DFT results

| Compound | Space group | Case | lab value | Theory | Result |
|---|---|---|---|---|---|
| CdB2GeO6 | R-3, No. 148 | - | - | HSE06 | CBM effective mass 0.49 m_0 |
| LaHf2Hg3In6 | C2/m, No. 12 | - | - | HSE06 | ΔH_f -0.27 eV/atom |
| ordered CuIn0.5Ga0.5Te2 | I-4, No. 82 | at 8 GPa | CuIn0.5Ga0.5Te2 (alloy, I-42d): band gap = 1.27 eV (film, optical absorption) | HSEsol | calculated energy band gap 1.62 eV |
| Mg3HgZn4Se8 | P3m1 | - | - | PET-MAD-S 1.6 (machine-learned potential) | bulk modulus 53 GPa |